[HSE06+D3] tetrachloromethane (CCl4) (I-42m, no. 121): calculated band gap = 6.19 eV
[OFR2] MoRh2Al (P4/mmm, no. 123): calculated band gap = 0.00 eV
[HSE06+D3(BJ)] 2H-tin(IV) sulfide, -1% uniaxial strain along [1-100]: calculated band gap = 2.29 eV; vs measured: SnS2 (P-3m1): band gap = 2.28 eV (single crystal, p-type, halogen-free vapor transport, 5% excess sulfur)
[GW (G₀W₀@r²SCAN)] ScNaTe2 (P-421m, no. 113): calculated band gap = 1.75 eV; vs measured: ScNaTe2 (R-3m): band gap = 1.2 eV (powder, optical absorption)